formula	symmetry	functional	bulk modulus B0 [GPa]	measured
AgRh(SO4)2	C2/m	r2SCAN meta-GGA	58	-
SrCaNi2P2	P-3m1	r2SCAN meta-GGA	90	-
FePt9Sn2	P4/mmm	r2SCAN meta-GGA	229	-
BaAg2MnV2O8	P-3	r2SCAN+U	88	-
bismite (bismuth oxide)	-	r2SCAN meta-GGA	54	bulk modulus 85.4 GPa (alpha, monoclinic, powder, 300 K, high-pressure synchrotron XRD)
Ni5SiSe2	I4/mmm	r2SCAN+rVV10	64	-
MgCu4	I4/m	r2SCAN meta-GGA	119	-
Ba2AgPtO6	I4/m	r2SCAN meta-GGA	101	-
ScRh2In	Fm-3m	r2SCAN meta-GGA	166	-
TiCoIrGa	F-43m	r2SCAN meta-GGA	209	-
LaY3Mn4Si4	P4mm	r2SCAN meta-GGA	79	-
BaIrCuZn	R3m	r2SCAN meta-GGA	70	-